Crystal; Symmetry; Case; Method; Remark; Result; expt.
cubic boron arsenide; -; under uniaxial strain of -1.5% in the [001] direction; GFN1-xTB (tight binding); -; "energy difference ΔE with respect to the unstrained lattice 2.261 meV atom⁻¹; uniaxial normal stress (compression negative) -3.668 GPa"; -
SnNa₂GeBr₆; R3; -; PET-MAD-S 1.6 (machine-learned potential); doubtful: the cell's symmetry or starting geometry may have kept it from a lower structure; average volume per atom 31 Å³/atom; -
CdScCsI₆; P312; -; r2SCAN+SOC; -; formation energy -1.4 eV per atom; -
Ni₂CoSc₃; P4/mmm; -; HSE06; -; "N(E) within ~0.4 eV of EF 0.394 states/eV per atom; near-EF spin polarization 35.40 %; largest atomic spin magnetic moment 1.569 Bohr magnetons"; -
CSi₃; P6̄m2; +2.25% (0001) biaxial strain; r2SCAN; without LO-TO splitting; highest phonon wavenumber at q = 0 (without LO–TO splitting) 749 cm-1; -
AuLiAg₆Pt₄; I4/mmm; -; MACE-MPA-0 (machine-learned potential); -; bulk modulus K 112 GPa; -
cesium bromide; R3m; -; PBEsol; without LO-TO splitting; highest phonon wavenumber at q = 0 (without LO–TO splitting) 89 cm-1; CsBr (Pm-3m): highest zone-centre phonon 76.39 cm⁻¹ (measured phonon dispersion)
Al₂GaN₃; Immm; under 6 GPa; PET-OMat-S+D3(BJ) (machine-learned potential); -; "lattice thermal conductivity at 300 K, averaged over x, y and z 32.08 W/(m·K); orientation-averaged phonon thermal conductivity at 300 K for isotopically pure material 32.38 W/(m·K)"; -
NbTaIn₂O₈; P2; +0.75% (010) biaxial strain; HSE06; -; calculated minimum direct band gap 5.117 eV; -
Ga₂BaSeSTe₂; Ama2; -; PBEsol; -; bulk modulus K 28 GPa; -
CdRbSbBr₅Cl; P1; -; PBEsol; -; "VRH shear modulus G 4.41 GPa; VRH Young's modulus 11.74 GPa; highest phonon frequency at q = 0 for the cell used in the calculation 210.1 cm-1; RbCdSbCl₆–RbCdSbBr₆ mixing energy (P312 endmembers as reference) -0.408 meV atom⁻¹; Poisson's ratio (Voigt–Reuss–Hill average) 0.333; polycrystalline P-wave velocity 2.140 km/s"; -
Al₃GaZn₂O₈; R3̄m; +2.4% (0001) biaxial strain; HSE06+BSE; -; refractive index at 589 nm including excitonic effects 1.902; -
Al₃In₂ZnY₃; P6̄2m; -; r2SCAN; -; formation energy -0.5 eV per atom; -
Al₂LaGe₂; P3̄m1; -; rev-vdW-DF2; -; calculated energy band gap 0.0 eV; band gap 0 eV (a metal, no gap)
NbTaCs₂O₆; R3m; -; PBEsol; doubtful; directionally averaged hole effective mass (harmonic mean) 2.242 m0; -
theta-Al2O3; C2/m; -0.5% uniaxial strain along [010]; SevenNet-0 (machine-learned potential); -; average volume per atom 10 Å³/atom; unstrained Al2O3 (C2/m): volume 9.37 Å³/atom (diffraction)
TaMgN₂; R3̄m; -; PBEsol; -; softest optical mode frequency at q = 0 (negative if unstable) 212.1 cm-1; -
ZnHfSb; P4/nmm; -; PET-OMat-S (machine-learned potential); -; softest optical mode frequency at q = 0 (negative if unstable) 73.94 cm-1; -
B₄N₃P; Cm; -; GFN1-xTB (tight binding); -; bulk modulus K 293 GPa; -
Ga₅InB₂As₈; R3m; -; MACE-MPA-0 (machine-learned potential); -; bulk modulus K 68 GPa; -
Zn₄SrBaO₆; C2/m; -; PBEsol; -; electron band mass 0.28 m0; -
La6N2O2SeS3; Cm; -; r2SCAN; -; "highest phonon frequency at q = 0 for the cell used in the calculation 529.7 cm-1; La₃NOS₂–La₃NOSe₂ mixing energy (C2/m endmembers as reference) 8.766 meV atom⁻¹"; -
YHfB₄; Pmmm; -; PBEsol; -; "N(E) within ~0.2 eV of EF 0.203 states/eV per atom; VRH shear modulus G 203.0 GPa; VRH Young's modulus 462.1 GPa; unscreened plasma energy averaged over polarisation directions 4.933 eV; ρ0λ averaged over transport directions 14.53 10⁻¹⁶ Ω m²; Poisson's ratio (Voigt–Reuss–Hill average) 0.138"; -
LiNbOsPb; F-43m; on the lattice of LiNbOsSn; HSE03; -; calculated energy band gap 0.9 eV; -